Compound	Symmetry	System	measured	Method	Remark	Result
ordered Mg0.5Cd0.5Sn2O3	Pm	-	-	r²SCAN	-	volume 18 Å³ per atom
ordered PbS0.25Se0.5Te0.25	C2/m	+0.75% isotropic strain within the (001) plane	-	PET-OMAD-S (machine-learned potential)	-	energy relative to the unstrained cell 0.908 meV/atom; mean in-plane stress, positive in tension 0.573 GPa
IrMoO5	Pmma	-	-	HSE	-	calculated band gap 0.0 eV
Ti5CuAl4	P4/mmm	-	-	SevenNet-l3i5 (machine-learned potential)	-	lowest optical phonon at the zone centre (negative if imaginary) 62.64 cm⁻¹
GeSe2	I-42d	-	-	r²SCAN	-	hole mass (harmonic mean over directions) 0.504 m_e
Ca2Nb2O7	C2/m	-	Ca2Nb2O7 (Pna21): volume 12.73 Å³/atom (293 K, diffraction)	r²SCAN	-	volume 16 Å³ per atom
LaCuF6	R-3m	-	-	TASK	-	net magnetic moment 0.2 μB per atom
Cs4Li3AgTi2Te8	C2	+1% isotropic strain within the (001) plane	-	r²SCAN	-	hole mass (harmonic mean over directions) 0.866 m_e; energy relative to the unstrained cell 0.631 meV/atom; mean in-plane stress, positive in tension 0.279 GPa
ZrSiC2	P3m1	-	-	GGA-PBEsol	-	hole mass (harmonic mean over directions) 0.262 m_e
C10H10Cl2CdN6O2	P-1	-	-	r²SCANh	-	calculated smallest direct gap 3.770 eV
WIrCo2	Cmcm	+1.6% biaxial strain in the (010) plane	-	GGA-PBEsol	-	lattice constant a 5.377 Å; lattice constant b 8.844 Å; lattice constant c 4.217 Å; density 16.36 g/cm³; mean distance to the nearest neighbour 2.520 Å; shortest distance from W to its first shell of neighbours 2.519 Å
C6H10N2O4	Ibam	-	volume 8.17 Å³/atom (293 K, diffraction)	HSE06+D3(BJ)	-	volume 8 Å³ per atom
Pt3PdNi4	P4mm	-	-	r²SCAN	-	calculated band gap 0.0 eV
Hg3Zn2S5	I-4m2	-0.5% uniaxial strain along [001]	-	Stillinger-Weber (force field)	-	volume 23 Å³ per atom
CuGaP2Se6	P-31c	-	-	PBEsol+D3	doubtful: the gap is so narrow that the bands may be crossed or inverted	calculated smallest direct gap 0.143 eV
Cr3Ge5Se2Te6	Cm	-	-	GGA-PBEsol	-	mean distance from the Cr site to its 6 nearest neighbours 2.787 Å
A15 Fe	-	-	Fe (bcc, Im-3m): bulk modulus 169.8 GPa	GGA-PBEsol	-	bulk modulus 229 GPa
PbSiGe2	Pmm2	+1.5% isotropic strain within the (001) plane	-	rMS-RPBEl	-	density of states within about 0.2 eV of the Fermi level 0.083 states/eV per atom
C2H6Se6	P21/c	-	-	r²SCAN+D3(BJ)-ATM	-	mean electron effective mass 1.52 electron masses
LuSiNO2	Imma	on the lattice of LuTiNO2	-	r²SCAN	-	hole mass (harmonic mean over directions) 0.633 m_e; median energy of the optical transitions 8.038 eV
MnCoBi3	Cmmm	-	-	PET-OMat-S (machine-learned potential)	doubtful: it includes the strain energy of another functional's geometry	formation energy 0.1 eV per atom
NbCr4Al3	P4/mmm	-	-	MACE-MPA-0 (machine-learned potential)	without LO-TO splitting	highest zone-center phonon frequency 297 cm⁻¹
Al2TeS	P4/mmm	-	-	r²SCAN	-	density 4.133 g/cm³; mean distance to the nearest neighbour 2.777 Å; lattice constant a 3.931 Å; lattice constant c 5.553 Å; mean distance from the Al site to its 6 nearest neighbours 2.779 Å
Ti4Mn2Ir4NiPtAl4	I-42m	-	-	HSE	doubtful: it includes the strain energy of another functional's geometry	formation energy -0.8 eV per atom